Simulation summary

Co2I2OSe in Pmm2, no. 25; LDA; computed bandgap energy 0.0 eV
SrTiO3 in R3m; HSE06; computed bandgap energy 3.4 eV [measured: SrTiO3 (Pm-3m): band gap 3.2 eV (bulk)]
Ba2HfO6Ru in P4/mmm, no. 123; HSE03 (remark: not the ground state); computed bandgap energy 0.0 eV
O8Si2SnZr in I-4m2, no. 119, on the lattice of SnGeSi2O8; HSE06; computed bandgap energy 5.6 eV
CdO4Sn2Zn in Pmm2, no. 25, at 9 GPa; r2SCAN+D3(BJ); computed bandgap energy 0.0 eV
B1 ClLi; GW (G0W0 from PBE); computed bandgap energy 8.8 eV [measured: band gap 9.4 eV (NaCl structure)]
AlInSb2 in R3m, no. 160; PBEsol; computed bandgap energy 0.4 eV
Au2F2O5Pb3 in I4/mmm, no. 139; HSE06; computed bandgap energy 0.0 eV
Ag6InSn in Pmm2, no. 25, +1.5% biaxial strain in the (100) plane, other dimensions held; r2SCAN; computed bandgap energy 0.0 eV
FPtSb in P3m1, no. 156, at 2 GPa; r2SCAN; computed bandgap energy 0.0 eV
O3SnZn in C2/m, no. 12, +0.8% biaxial strain in the (100) plane; PBE0@PBE; computed bandgap energy 3.1 eV [measured: unstrained O3SnZn (R-3): band gap 3.7 eV (powder, optical absorption)]
Br4Sb in Cmmm, no. 65, on the lattice of SbI4; PBE; computed bandgap energy 0.0 eV
BaI2O2Zr in P4mm, no. 99; HSE06@PBE; computed bandgap energy 2.1 eV
O2Zr in P4_2/nmc, no. 137, +2% uniaxial strain along [001], other dimensions held; HSE06@PBE; computed bandgap energy 6.2 eV [measured: unstrained O2Zr (tetragonal, P42/nmc): band gap 5.8 eV]
Cd3MgSe3Te in P3m1, no. 156, +1.5% uniaxial strain along [11-20]; HSE06@PBE; computed bandgap energy 1.4 eV
B2GaP3 in Cmc2_1, no. 36, +2.4% biaxial strain in the (100) plane; HSE06@PBE; computed bandgap energy 0.8 eV
AlN2Sc in P3m1, no. 156; PBE0; computed bandgap energy 5.1 eV
MoSe2, sheet; HSEsol; computed bandgap energy 2.1 eV
Al3GaN4 in P-43m, no. 215; LDA; computed bandgap energy 3.3 eV [measured: Al0.75Ga0.25N (alloy, wurtzite, P63mc): band gap 5.25 eV (film, 300 K, deep-UV photoluminescence)]
NbPt2SeTe5 in P3m1, no. 156; PBE; computed bandgap energy 0.0 eV
CeOs4P12 in Im-3; r2SCAN; computed bandgap energy 0.3 eV [measured: optical gap 0.3 eV (filled skutterudite, optical)]
AsSb3Se3 in R3m, no. 160; B3PW91; computed bandgap energy 1.8 eV
Ge2O10Si3 in C2, no. 5; HSE06@PBE; computed bandgap energy 6.6 eV
LaPt3Zn2 in Cmmm, no. 65, +1.6% uniaxial strain along [010]; PBE; computed bandgap energy 0.0 eV